DFT results

1. N1 Ta1 (#194), (0001) in-plane biaxial strain of -1.5%: optB88-vdW (remark: without LO-TO splitting) highest-frequency Γ mode without LO–TO splitting 552 1/cm
2. Be1 Hg3 S7 Zn3 (#160): PET-OMat-S (machine-learned potential) (remark: without LO-TO splitting) highest-frequency Γ mode without LO–TO splitting 586 1/cm
3. In6PAs5 (P3m1): GGA-PBEsol (remark: without LO-TO splitting) highest-frequency Γ mode without LO–TO splitting 306 1/cm
4. Ge1 Si3 (#156), (0001)-plane biaxial strain: +2.4%, cell clamped out of plane: GGA-PBE (remark: without LO-TO splitting) highest-frequency Γ mode without LO–TO splitting 459 1/cm [experimental value: Si0.75Ge0.25 (diamond-type random alloy, Fd-3m): highest zone-centre phonon = 502 cm⁻¹ (film, 300 K, Raman scattering)]
5. trigonal Te (#152), uniaxial strain ε = +2.4% along [1-100]: DFT-LDA (remark: without LO-TO splitting) highest-frequency Γ mode without LO–TO splitting 126 1/cm [experimental value: unstrained Te (crystalline tellurium (helical chains), P3121): highest zone-centre phonon = 144 cm⁻¹ (Raman spectroscopy)]
6. Ti2TaCo6Pt3 (Pmm2): EAM (force field) (remark: without LO-TO splitting) highest-frequency Γ mode without LO–TO splitting 304 1/cm
7. O6 Pb2 Sn1 Ti1 (#99): GGA-PBEsol (remark: without LO-TO splitting) highest-frequency Γ mode without LO–TO splitting 749 1/cm
8. β-Bi2Pd, (001)-plane biaxial strain: +2.4%, cell clamped out of plane: PBE+D3(BJ) (remark: without LO-TO splitting) highest-frequency Γ mode without LO–TO splitting 97 1/cm
9. In2PAs (R3m): PBE+D3(BJ) (remark: without LO-TO splitting) highest-frequency Γ mode without LO–TO splitting 304 1/cm
10. InGaPAs (Pmm2): GGA-PBE (remark: without LO-TO splitting) highest-frequency Γ mode without LO–TO splitting 306 1/cm
11. Hf1 O6 Pb2 Sn1 (#107): MACE-MPA-0 (machine-learned potential) (remark: without LO-TO splitting) highest-frequency Γ mode without LO–TO splitting 738 1/cm
12. magnesite (MgCO3), (0001) in-plane biaxial strain of +1%: GGA-PBE (remark: without LO-TO splitting) highest-frequency Γ mode without LO–TO splitting 1406 1/cm [experimental value: unstrained MgCO3 (R-3c): highest zone-centre phonon = 1446 cm⁻¹ (single crystal, Raman)]